## GeAsTe (Pnna, No. 52), at 300 K
r2SCAN+rVV10 results
50% thermal conductivity accumulation frequency: 28 cm-1
90% thermal conductivity accumulation frequency: 82 cm-1

## Sn6NiHo2 (Cmmm, No. 65)
r2SCAN results
phonon energy ħω below which 50% of the resistivity ρ(77 K) arises: 12 meV

## Mo2CuSbO8 (C2/c, No. 15)
r2SCAN results
high-frequency dielectric constant: 8.67
ionic permittivity: 15.9
refractive index: 2.94
n_max − n_min: 0.365
sub-gap reflectivity R: 0.243
electronic dipole polarizability: 25.1 Å³ per formula unit

## SiO2 (P21/c)
r2SCAN results
Raman shift Δν̃ of the most intense peak: 194 cm-1
area percentage of the strongest Raman peak: 32
differential Raman cross section per unit volume of the strongest line: 22 ×10⁻⁹ per cm per sr
spectrally integrated Raman efficiency (all bands): 69 ×10⁻⁹ per cm per sr
directionally averaged high-frequency permittivity: 2.21
lab value: SiO2 (phase not stated): electronic permittivity = 2.3 (from n squared)

## TiAg2BaSe3S (P1, No. 1)
HSE06 + SOC results
intrinsic σ/τ along the most conductive axis at 900 K: 0.0028 ×10¹⁸ per Ω m s
undoped conductivity-to-relaxation-time ratio in the second most conductive principal direction at 900 K: 0.0020 ×10¹⁸ per Ω m s
undoped σ/τ along the least conducting axis at 900 K: 0.0017 ×10¹⁸ per Ω m s

## matlockite-type BaClF (P4/nmm)
r2SCAN results
ΔH_f: -3.64 eV atom⁻¹

## Ba4Ga4SnSe12 (P-421c), at 300 K
r2SCAN+rVV10 results
phonon thermal conductivity along the a axis: 0.73 W/m-K
κ_lat (b axis): 0.73 W/m-K
κ_L along c: 1.3 W/m-K

## RhCoSr2O6 (C2/m, No. 12), at 300 K
r2SCAN+U results
median phonon mean free path for heat conduction: 4.6 nm
median v_g (heat carriers): 2.7 km/s
τ_median of heat-conducting phonons: 2.3 ps

## sodium trihydrogen selenite (P21/c, No. 14)
r2SCAN results
ΔH_f: -1.08 eV atom⁻¹
lab value: formation enthalpy = -1316.6 kJ/mol, or -1.1372 eV/atom (single crystal, 298.15 K, solution/reaction calorimetry)

## Zr3GeO8 (I-42m, No. 121)
r2SCAN results
temperature derivative of the valence band maximum energy at 300 K without thermal expansion: 0.38 meV/K
zero-point shift ΔE_VBM without lattice expansion: 266 meV
VBM renormalization at 300 K without thermal expansion: 325 meV

## MgBi2S4 (C2/m, No. 12)
r2SCAN results
average on-site harmonic force constant for bismuth: 112 N/m
average on-site harmonic force constant for magnesium: 69 N/m
average on-site harmonic force constant for sulfur: 93 N/m

## SnP2S6 (R3), at 600 K
r2SCAN+rVV10 results
lattice thermal conductivity along the a axis within a single 100 nm grain: 2.4 W/m-K
b-axis lattice thermal conductivity of a single 100 nm grain: 2.4 W/m-K
κ_L ∥ c (within one 100 nm grain): 0.52 W/m-K

## Cd4MgO5 (I4/m, No. 87)
HSE06 + SOC results
intrinsic electrical conductivity in the a direction divided by the relaxation time at 900 K: 0.0039 ×10¹⁸ per Ω m s
c-axis electrical conductivity per relaxation time σ/τ of the undoped material at 900 K: 0.0050 ×10¹⁸ per Ω m s

## V5Ge3B (P63/mcm, No. 193)
r2SCAN results
√⟨u²⟩ per Cartesian component for V at 298 K: 0.059 Å
√⟨u²⟩ per Cartesian component for Ge at 298 K: 0.060 Å
√⟨u²⟩ per Cartesian component for B at 298 K: 0.076 Å

## Sr3NaSbO6 (R-3c, No. 167)
r2SCAN results
total (electronic + ionic) dielectric constant: 11.9

## Y3Ge6N11 (P4bm, No. 100)
r2SCAN results
remark: has imaginary modes; without LO-TO splitting
ω_max(Γ): 1030 cm-1

## lizardite Mg3Si2O9H4 (P63cm, No. 185)
r2SCAN+rVV10 results
vibrational free energy at 50 K: 137 meV/atom
vibrational free energy at 100 K: 136 meV/atom
vibrational free energy at 200 K: 132 meV/atom
vibrational free energy at 298 K: 122 meV/atom
vibrational free energy at 600 K: 64 meV/atom
vibrational free energy at 1000 K: -61 meV/atom

## Al4InS7 (Pmn21, No. 31), at 300 K
r2SCAN results
ω at 50% κ_ph accumulation (100 nm grains): 56 cm-1
ω at 90% κ_ph accumulation (100 nm grains): 184 cm-1

## BaSrCu2O4 (Amm2), at 300 K
r2SCAN results
lattice thermal conductivity along the a axis within a single 100 nm grain: 4.0 W/m-K
b-axis lattice thermal conductivity of a single 100 nm grain: 2.1 W/m-K
κ_L ∥ c (within one 100 nm grain): 2.1 W/m-K

## CoCuO3 (R-3, No. 148), at 300 K
r2SCAN+U results
phonon thermal conductivity along the a axis: 36 W/m-K
κ_lat (b axis): 36 W/m-K
κ_L along c: 38 W/m-K

## CsHS2O7 (P-1)
r2SCAN results
cell volume per atom: 16.1 A^3/atom

## MnCuTeO6 (P42nm, No. 102)
r2SCAN+U results
√⟨u²⟩ per Cartesian component for Cu at 0 K: 0.037 Å
√⟨u²⟩ per Cartesian component for Mn at 0 K: 0.035 Å
√⟨u²⟩ per Cartesian component for Te at 0 K: 0.028 Å
√⟨u²⟩ per Cartesian component for O at 0 K: 0.054 Å

## WZnCa2N4 (Pmn21, No. 31)
r2SCAN results
remark: signs depend on the cell's orientation
linear electrooptic coefficient r33 (electronic only): 0.93 pm/V
linear electrooptic coefficient r23 (electronic only): -0.64 pm/V
linear electrooptic coefficient r42 (electronic only): -0.59 pm/V
linear electrooptic coefficient r13 (electronic only): -0.35 pm/V
linear electrooptic coefficient r51 (electronic only): -0.38 pm/V

## Nb3K2O5Cl7 (C2/c, No. 15)
r2SCAN results
remark: without LO-TO splitting
ω_max(Γ): 941 cm-1

## Fe14O15 (P-1, No. 2)
r2SCAN+U results
average on-site harmonic force constant for iron: 160 N/m
average on-site harmonic force constant for oxygen: 151 N/m

## Sn2Sr3O7 (Cmcm, No. 63), holes
r2SCAN + SOC results
remark: The holes are so heavy that they may hop rather than move in bands, which the calculation assumes
thermopower at 900 K for a doping level of 1e+18 cm⁻³: 849 μV/K
thermopower at 900 K for a doping level of 1e+19 cm⁻³: 651 μV/K
thermopower at 900 K for a doping level of 1e+20 cm⁻³: 452 μV/K
thermopower at 900 K for a doping level of 1e+21 cm⁻³: 254 μV/K

## NbMgLaCaO6 (Cm, No. 8)
r2SCAN results
remark: signs depend on the cell's orientation
piezoelectric stress constant (e31): -0.31 C/m²
piezoelectric stress constant (e32): -0.17 C/m²
piezoelectric stress constant (e33): -0.11 C/m²
piezoelectric stress constant (e35): -0.19 C/m²

## iron monoboride (Cmcm, No. 63)
r2SCAN results
dω_max/dP: 3.4 cm-1/GPa
Grüneisen constant of the highest-frequency vibration: 1.08
minimum mode Grüneisen parameter γ_min (ω ≥ 50 cm-1): 1.08
bulk modulus: 258 GPa
lab value: FeB (Pnma): bulk modulus = 248 GPa (powder, X-ray diffraction in a diamond anvil cell to 24 GPa)

## AlSr3As3 (Cmce, No. 64), at 600 K
r2SCAN+rVV10 results
50% thermal conductivity accumulation frequency: 35 cm-1
90% thermal conductivity accumulation frequency: 99 cm-1

## MoO3 (R3c)
r2SCAN results
frequency of the strongest IR mode: 690 cm-1
intensity of the strongest IR band: 4656 km/mol
infrared intensity sum: 7472 km/mol
max. polar LO freq.: 966 cm-1

## VY3O6 (Cmc21, No. 36), at 300 K
r2SCAN+U results
κ_ph: 4.6 W/m-K
lattice contribution to thermal conductivity in the isotopically pure limit: 4.6 W/m-K
lattice thermal conductivity of a polycrystal with 100 nm grains: 3.2 W/m-K
phonon thermal diffusivity: 1.8 mm²/s
C_V: 2.51 MJ/(m³ K)
anharmonic phonon linewidth as a percentage of phonon frequency (weighted by heat capacity): 2.3

## PdNa2Se2 (Cmc21, No. 36)
r2SCAN results
remark: signs depend on the cell's orientation
frequency-doubling coefficient d31: 56.7 pm/V
frequency-doubling coefficient d33: 11.0 pm/V
frequency-doubling coefficient d32: -5.02 pm/V